Calculated properties

At the r²SCAN level, K₂TeO₃ (No. 147) shows a V/N of 20.1 A^3/atom. When it is measured, the volume is 20.11 Å³/atom (diffraction).
According to r²SCAN, the (110) surface of HfZrC2 (P4/mmm) (7.0 Å film) has an E_vac − E_F of 3.80 eV.
At the PBE level, ordered PdTe₀.₇₅S₁.₂₅ (No. 146) shows a ρ_calc of 6.661 g/cm³, a mean NN distance of 2.485 Å, an a-axis lattice constant of 8.567 Å, a lattice parameter c of 11.40 Å and a mean interatomic distance between sulfur and its 4 nearest neighbouring atoms of 2.592 Å.
At the r²SCAN level, a (100)-oriented film of Al₃P₂As (film thickness ~8 Å, {110}-oriented with respect to the parent cubic axes) shows an ionization potential (IP) of 5.94 eV.
At the HSE06@PBE level, the (010) surface of alpha-HGaO2 (Pnma) (6.0 Å film) shows a calculated band gap E_g of 4.73 eV. In the lab, HGaO2 (α, Pnma) shows an optical gap of 5.27 eV (direct allowed transition, sol-gel dip-coated film on quartz, UV-VIS absorption).
At the PBEsol level, the (100) face of ordered Ta₀.₂₅Nb₀.₇₅S₂ (No. 65) (8.5 Å slab) shows a γ_surf of 0.47 J m-2.
According to r²SCAN, the (110) surface of diamond cubic Si (Fd-3m) (15.5 Å film, hydrogen-capped) has a calculated direct gap E_g,dir of 1.117 eV. Experiment gives bulk Si (Fd-3m) a smallest direct gap of 3.4 eV (300 K).
According to optB88-vdW, AlCl₃ (No. 12) has a V/N of 22.1 A^3/atom. Experiment gives AlCl3 (C2/m) a volume of 22.09 Å³/atom (diffraction).
At the PBE level, the (010) surface of W2MoGeSi5 (Cm) (4.6 Å film) shows an E_vac − E_F of 4.63 eV.
At the MACE-MPA-0 (machine-learned potential) level, Ga₂Al₂PAs₃ (No. 38) shows a V/N of 22.8 A^3/atom.
According to LDA, the (11-20) face of TiWC (No. 156) (7.5 Å slab) has a density of states within about 0.2 eV of the Fermi energy of 0.811 states/eV per atom.
At the PBE level, ordered PtSi₀.₇₅Ge₀.₂₅ (No. 6) shows a density of states within about 0.4 eV of the Fermi energy of 0.246 states/eV per atom.